Zr₃S₂Se₄ [P3m1] | r2SCAN+D3(BJ) | calculated max. energy gap near EF: 0.651 eV | calculated E_LUMO − E_HOMO: 0.651 eV
Rb₂SnAs₂ [Ibam] | hybrid DFT (HSE06) | calculated max. energy gap near EF: 1.490 eV | calculated E_LUMO − E_HOMO: 1.490 eV
TiGeO₄ [Cmmm], gallium substitutional on germanium (GaGe), on 1 of 4 sublattice sites | hybrid DFT (HSE06) | calculated max. energy gap near EF: 2.832 eV | calculated E_LUMO − E_HOMO: 0.000 eV
SrAsH [P2₁/m], neutral vacancy on the arsenic sublattice (VAs), periodic cell with 48 atoms | mBEEF | calculated max. energy gap near EF: 1.362 eV | calculated E_LUMO − E_HOMO: 0.000 eV
ordered HfSn₀.₅Ge₀.₅O₄ [Pm] | DFT (r2SCAN) | calculated max. energy gap near EF: 2.866 eV | calculated E_LUMO − E_HOMO: 2.866 eV
KSnH [P-1], indium substitutional on tin (InSn), on 1 of 12 sublattice sites | hybrid DFT (HSE06) | calculated max. energy gap near EF: 0.485 eV | calculated E_LUMO − E_HOMO: 0.485 eV | total magnetic moment per cell: 1 μB | highest spin magnetic moment among all atomic sites: 0.137 μB
Ba₂Bi₂O₂Te₃ [C2/m] | DFT (r2SCAN) | calculated max. energy gap near EF: 1.496 eV | calculated E_LUMO − E_HOMO: 1.496 eV
CdHg₂Te₃ [Pmm2], neutral interstitial mercury (Hgᵢ), periodic cell with 24 atoms | DFT (r2SCAN) | calculated max. energy gap near EF: 0.247 eV | calculated E_LUMO − E_HOMO: 0.247 eV
Sc₂ZnSnN₄ [Pm], neutral tin antisite on the scandium site (SnSc) (site 2 of 2), periodic cell with 32 atoms | r2SCAN+D3(BJ) | calculated max. energy gap near EF: 1.054 eV | calculated E_LUMO − E_HOMO: 0.000 eV
Cd2SeTe [I-42d], S substituting for Te, 1 in 8 | DD-RSH-CAM (remark: doubtful) | calculated max. energy gap near EF: 1.485 eV
ordered In₀.₆Al₀.₄As₀.₂Sb₀.₈ [Imm2], neutral vacancy on the antimony sublattice (VSb) (site 3 of 4), periodic cell with 30 atoms | hybrid DFT (HSE06) (remark: doubtful: a missing or small moment may come from starting with too little spin, or none) | calculated max. energy gap near EF: 0.210 eV | calculated E_LUMO − E_HOMO: 0.000 eV | total magnetic moment per cell: 0.000 μB | highest spin magnetic moment among all atomic sites: 0.000 μB
beta-MgMoO₄ | HISS | calculated max. energy gap near EF: 6.233 eV | calculated E_LUMO − E_HOMO: 6.233 eV; vs measured: band gap = 4.97 eV (single crystal, optical absorption edge)
KTe₃O₆F [R-3] | RS-DDH | calculated max. energy gap near EF: 5.276 eV | calculated E_LUMO − E_HOMO: 5.276 eV
ullmannite-type IrSbSe [P213], Bi substituting for Sb, 1 in 8 | evGW0@r2SCAN | calculated max. energy gap near EF: 1.512 eV | calculated E_LUMO − E_HOMO: 1.512 eV
Ba₆ZrS₈ [Fm-3m] | hybrid DFT (HSE06) | calculated max. energy gap near EF: 3.163 eV | calculated E_LUMO − E_HOMO: 3.163 eV
BaSn₂O₃ [Pca2₁] | DFT (LDA) | calculated max. energy gap near EF: 1.442 eV | calculated E_LUMO − E_HOMO: 1.442 eV